Simulation summary

In₃P₂As [P3m1]; PBE0; calculated smallest direct gap 1.553 eV
zinc-blende ZnS [F4̄3m], shear strain of +6.75% between the [001] and [110] directions; DFT (PBE); calculated smallest direct gap 2.000 eV; vs lab value: unstrained ZnS (zinc blende, F-43m): band gap 3.68 eV (direct, bulk)
NaP₃ [R3̄m]; LDA+SOC; calculated smallest direct gap 0.754 eV
GaBP₂ [R3m]; DFT (PBEsol); calculated smallest direct gap 1.220 eV
KLaS2 [R-3m], at 1.5 GPa; HSE06@PBE; calculated smallest direct gap 3.762 eV
beta-cristobalite silica [I4̄2d]; PBE0; calculated smallest direct gap 8.375 eV; vs lab value: SiO2 (P42/mnm): optical gap 8.75 eV (single crystal, 290 K, optical absorption threshold)
CuAu-ordered GaAlAs2 [P-4m2], +1.6% uniaxial strain along [001], other dimensions held; r2SCAN meta-GGA; calculated smallest direct gap 1.432 eV
germania (GeO₂) [I4₁/amd]; GW (G₀W₀@PBE); calculated smallest direct gap 5.160 eV; vs lab value: GeO2 (rutile, P42/mnm): band gap 4.68 eV (10 K, optical absorption)
HfSiC₂ [R3m], +1% biaxial strain parallel to (0001), zero out-of-plane strain; HSE06@PBE; calculated smallest direct gap 2.148 eV
chalcopyrite copper indium telluride, at p = 6 GPa; PBEsol0; calculated smallest direct gap 1.497 eV; vs lab value: CuInTe2 (chalcopyrite, I-42d) at ambient pressure: band gap 0.95 eV (298 K)
InAlPAs [Pmm2], -1.5% biaxial strain parallel to (001), zero out-of-plane strain; r2SCAN+D4; calculated smallest direct gap 1.771 eV
cubic Li3Bi [Fm-3m]; GW (G₀W₀@PBE); calculated smallest direct gap 1.663 eV
Ga₂BP₃ [P3m1]; HSE06 hybrid DFT; calculated smallest direct gap 1.727 eV
InGa2AlAs4 [P-42m]; HSE06@PBE; calculated smallest direct gap 1.186 eV
K3BrO [Pm-3m], on the lattice of K3AuO; HSE06@PBE; calculated smallest direct gap 2.409 eV
Sr2NH [R-3m], +2.4% uniaxial strain along [11-20]; HSE06+D3(BJ); calculated smallest direct gap 2.740 eV
cesium iodide (CsI) [Fm3̄m]; DFT (PBEsol); calculated smallest direct gap 3.914 eV; vs lab value: CsI (B2 (CsCl-type), Pm-3m): band gap 6.3 eV
ordered Cd₀.₅Zn₀.₅S [P4̄m2], at p = 0.5 GPa; GW (G₀W₀@PBE); calculated smallest direct gap 2.416 eV
rock-salt BaS [Fm-3m], +1.5% biaxial strain in the (111) plane; PBE0; calculated smallest direct gap 4.069 eV; vs lab value: unstrained BaS (NaCl type, Fm-3m): smallest direct gap 3.94 eV (single crystal, 2 K, direct gap at X point)
Ga₂AlSb₃ [I4̄m2]; HSE06@PBE; calculated smallest direct gap 1.024 eV
zinc-blende aluminum arsenide, -1.6% uniaxial strain parallel to [001]; HSE06@PBE; calculated smallest direct gap 2.743 eV; vs lab value: unstrained AlAs (zincblende, F-43m): smallest direct gap 2.95 eV (300 K)
MgAl₂GeN₄ [I4̄], in the unit cell of MgGa₂GeN₄; HSE06@PBE; calculated smallest direct gap 4.012 eV
B1 strontium sulfide; rev-vdW-DF2; calculated smallest direct gap 2.861 eV; vs lab value: smallest direct gap 4.83 eV (NaCl type, single crystal, 2 K, direct gap at X point)
lithium zinc phosphide (LiZnP) [F4̄3m], -1% uniaxial strain parallel to [001]; PBE0; calculated smallest direct gap 3.118 eV